## VO₃ in C2/m, #12, (001) facet, 2 O termination above 2 V, from the bulk band edges
r2SCAN+rVV10 results
ionization potential (IP): 7.62 eV

## InTi₄N₃ in P6₃/mmc, #194, (0001) facet, Ti termination above N
r²SCAN results
E_vac − E_F: 4.80 eV

## KSi₂P₃ in C2/c, #15, Ge_{P}, site 8f at 0.13 0.19 0.32
r2SCAN with HSE06 band edges results
unpaired electron count at charge +1: 0.00
unpaired electron count at charge 0: 1
unpaired electron count at charge -1: 0.00

## ordered Sr₀.₅Ca₀.₅TiO₃ in Pmc2₁, #26, (100) facet, SrO termination above O and, on the other side, O termination above Ti
r²SCAN results
surface energy averaged over both terminations: 1.23 J m⁻²
height of occupied surface states above the valence-band maximum (VBM): 0.86 eV
empty surface state depth below E_C: 0.24 eV
average of the principal surface stresses (mean of both faces, tension positive): 2.1 N/m

## scheelite-type BaMoO₄, N_{O}
HSE results
triple donor level (3+/2+) above E_v: 1.31 eV
triple donor level (3+/2+) below E_c: 4.27 eV
acceptor level (0/-) above E_v: 2.51 eV
acceptor level (0/-) below E_c: 3.07 eV

## MoPt2-type VPt₂ in Immm, #71, (001) facet, Pt termination above V
r²SCAN results
surface energy σ: 2.20 J m⁻²

## Zr₃Zn in Pm3̄n, #223, (110) facet, Zr termination above Zr and Zr
r²SCAN results
E_vac − E_F: 3.35 eV

## SrLaPd₄In₂ in P6̄m2, #187, (0001) facet, half a layer of Sr termination above Pd
r²SCAN results
surface energy σ: 0.87 J m⁻²

## InGeS₃ in P3̄1m, #162, (21̄1̄5) facet, 0.5 S (out of InGeS₃) termination above Ge₀.₅S₁.₅ (out of InGeS₃), InGe₀.₅S₁.₅ (out of InGeS₃), InGeS₂.₅ (out of InGeS₃) and InGeS₃, from the bulk band edges
HSE results
E_vac − E_CBM: 5.32 eV

## Ta₄GaC₃ in P6₃/mmc, #194
r²SCAN results
formation enthalpy: -0.66 eV/atom

## galena (PbS), Pbᵢ, in the growth that favours it most
r2SCAN+rVV10 with HSE06 band edges results
remark: further charges may be stable
energy of formation for net charge +2 with the electron chemical potential at the VBM: 1.40 eV
energy of formation for net charge 0 with the electron chemical potential at the VBM: 2.88 eV

## monoclinic AlNbO₄, F_{O}, site 4i at 0.14 0 0.03, in the growth that favours it most
r2SCAN with HSE06 band edges results
energy of formation for net charge +1 with the electron chemical potential at the VBM: -3.27 eV
energy of formation for net charge 0 with the electron chemical potential at the VBM: 0.74 eV
energy of formation for net charge -1 with the electron chemical potential at the VBM: 6.39 eV

## YWN₃ in C2/c, #15, Nᵢ
r2SCAN with HSE06 band edges results
remark: further charges may be stable
transition level (-/3-) above E_v: 2.91 eV
transition level (-/3-) below E_c: 0.47 eV

## HfO2 in Pca21, Mg on Hf's site next to Ta on Hf's site
HSE results
double acceptor level (-/2-) above E_v: 5.00 eV
double acceptor level (-/2-) below E_c: 1.08 eV

## Nb3B2 in P4/mbm, dilute Cu solute
r²SCAN results
remark: it replaces B
heat of solution ΔH_sol at the solubility limit: 1.02 eV
ΔV: 7.7 Å³ per solute atom

## SrZnSb₂ in Pnma, #62
r2SCAN+rVV10 results
cell volume per atom: 27.6 Å3/atom
measured: volume 28.08 Å³/atom (diffraction)

## 2H-WS₂, Bi_{S}
HSE results
acceptor level (0/-) above E_v: 0.25 eV
acceptor level (0/-) below E_c: 1.34 eV

## Ta₂PdS₆ in C2/m, #12, P_{S}, site 4i at 0.01 0 0.24, in the growth that favours it most
r2SCAN+rVV10 with HSE06 band edges results
energy of formation for net charge +1 with the electron chemical potential at the VBM: 2.25 eV
energy of formation for net charge 0 with the electron chemical potential at the VBM: 1.85 eV
energy of formation for net charge -1 with the electron chemical potential at the VBM: 1.90 eV

## CaGe₄O₉ in C2, #5, Al_{Ge}, site 4c at 0.22 0.29 0.32
r2SCAN with HSE06 band edges results
remark: further charges may be stable
acceptor level (0/-) above E_v: 1.24 eV
acceptor level (0/-) below E_c: 3.93 eV

## Ba₅P₂O₂ in Ima2, #46, V_{O}, site 4a at 0 0 0.4
r2SCAN+rVV10 with HSE06 band edges results
luminescence band width at 300 K for capture of an electron by the defect with charge +2: 0.35 eV

## Fe2Al3 in I4/mmm, (001) surface, ending in Al over Fe
r²SCAN results
surface energy σ: 1.21 J m⁻²

## AlAsO4 in I-4, (100) surface, ending in O over O and AlAs, from the bulk band edges
r²SCAN results
ionization potential (IP): 10.48 eV

## ordered CdTe₀.₇₅Se₀.₂₅ in R3m, #160, Hᵢ
HSE results
donor level (+/0) above E_v: 1.18 eV
donor level (+/0) below E_c: 0.01 eV
acceptor level (0/-) above E_v: 1.19 eV
acceptor level (0/-) below E_c: 0.00 eV

## LaTiSbO₆ in P3̄1c, #163, (101̄0) facet, half a layer of La₂O₄ termination above TiSb
r²SCAN results
surface energy σ: 1.31 J m⁻²